Calculated properties

Calculations on Li7TaO6 (space group No. 146) ([0001] axis strained uniaxially by -1%) with HSE06@PBE yield a calculated band gap of 6.46 eV. Calculations on Cs3BrI2 (space group No. 123) ((001)-plane biaxial strain: +0.5%) with LDA (remark: without LO-TO splitting) yield a highest-frequency Γ mode without LO–TO splitting of 97 cm-1. With TASK, we obtain for SrCdAsBr (space group Pmm2) a m_e* of 0.30 m₀. With r²SCAN, we obtain for GeSnO4 (space group Pmn21) (remark: doubtful: it includes the strain energy of another functional's geometry) a formation energy of -1.86 eV/atom. Calculations on RuSi (space group No. 221) (lattice fixed to that of CoSi) with GGA-PBEsol (remark: without LO-TO splitting) yield a highest-frequency Γ mode without LO–TO splitting of 376 cm-1. Calculations on Mn2Rh3Ni3 (space group No. 115) with GGA-PBE yield a formation energy of -0.12 eV/atom. Calculations on CuAlF4 (space group No. 65) with GGA-PBE yield a cell volume per atom of 12.7 Å³ per atom. Calculations on ordered Hf0.5Ti0.5SnS4 (space group No. 12) (+4.5% [100]/[010] shear strain) with HSEsol yield a calculated band gap of 0.79 eV. Calculations on NiCoB2 (space group No. 31) with WC yield a N(E) within ~0.2 eV of E_F of 0.469 states/eV per atom. Calculations on Ba3Zr2S7 (space group I4/mmm) with GGA-PBEsol yield a cell volume per atom of 26.1 Å³ per atom. In experiments on Ba3Zr2S7 (I4/mmm), the volume is 26.55 Å³/atom (295 K, diffraction). With GGA-PBE, we obtain for ZrTaCSi (space group No. 160) (under 3 GPa pressure) a N(E) within ~0.2 eV of E_F of 0.631 states/eV per atom and a ⟨v_F⟩ of 4.127 10⁵ m/s. Calculations on ordered SnSe0.25S0.25Te0.5 (space group No. 123) with r2SCAN+rVV10 yield a cell volume per atom of 28.8 Å³ per atom. Calculations on a 2D sheet of CoC2N2S2 (ε_biax = +3% in plane) with HSE yield a largest atomic spin magnetic moment of 0.865 μ_B. Calculations on InAlO3 (space group No. 194) ((0001)-plane biaxial strain: +2%) with r²SCAN yield a calculated direct band gap of 3.171 eV. Calculations on ordered WSe1.5Te0.5 (space group No. 31) with HSEsol yield a calculated direct band gap of 1.337 eV. With r²SCAN, we obtain for ordered Mg0.5Hg0.5S (space group No. 160) ((0001)-plane biaxial strain: -3%) a cell volume per atom of 23.5 Å³ per atom. Calculations on ordered In0.25Ga0.75N (space group No. 6) with GGA-PBE (remark: doubtful) yield a static relative permittivity of 13.0. Calculations on a 2D sheet of V2MoO8 (+0.5% uniaxial strain along the shortest lattice vector) with GGA-PBEsol yield a directionally averaged hole effective mass (harmonic mean) of 6.941 m₀. Calculations on 2H-SiC (space group P63mc) with GGA-PBEsol yield a cell volume per atom of 10.3 Å³ per atom. Experiment gives SiC (P63mc) a volume of 10.34 Å³/atom (diffraction). With GGA-PBE, we obtain for LiMg6GaO8 (space group No. 123) ([110] axis strained uniaxially by +2%) a strain energy of 2.906 meV atom⁻¹ and a uniaxial stress (tension positive) of 5.082 GPa. Calculations on GaAlAs2 (space group Pmc21) with GGA-PBEsol (remark: doubtful) yield a mean clamped-ion dielectric constant of 11.15 and a direction-averaged n(0) of 3.339. Calculations on ReNb3S4Se4 (space group No. 156) with GGA-PBE (remark: doubtful: it includes the strain energy of another functional's geometry) yield a formation energy of -0.75 eV/atom. Calculations on VMoSi2 (space group Pmmm) with GGA-PBE yield a polycrystalline shear wave velocity of 3.637 km/s and a θ_D from elastic constants of 505.6 K. Calculations on ZrWSi2 (space group No. 47) (under 3 GPa pressure) with r2SCAN+rVV10 yield a cell volume per atom of 15.6 Å³ per atom. Calculations on Ge3C (space group P-4m2) with LDA yield an incompressibility of 111 GPa. Calculations on ordered In0.5Al0.5Sb (space group No. 46) with GGA-PBEsol yield a cell volume per atom of 31.9 Å³ per atom. With GGA-PBE, we obtain for 2H-CuGaO2 (+3% biaxial strain parallel to (0001), zero out-of-plane strain) a calculated direct band gap of 1.167 eV. In the lab, unstrained CuGaO2 (Pna21) shows a band gap of 1.47 eV (powder, diffuse reflectance absorption edge). With LDA, we obtain for HfZrTiSiO8 (space group P2) (+1% biaxial strain in the (100) plane) (remark: doubtful) a directionally averaged hole effective mass (harmonic mean) of 2.771 m₀. Calculations on NiCuIn (space group No. 156) with LDA yield a formation energy of -0.06 eV/atom. Calculations on AuPd4 (space group No. 166) with GGA-PBEsol yield a N(E) within ~0.2 eV of E_F of 1.678 states/eV per atom. With WC, we obtain for SrLaGaO4 (space group No. 107) ((110)-plane biaxial strain: -1.5%) a calculated direct band gap of 3.417 eV. With r²SCAN, we obtain for Ti (space group P6/mmm) a cell volume per atom of 17.0 Å³ per atom. Measurements on Ti (P63/mmc) find a volume of 17.66 Å³/atom (diffraction).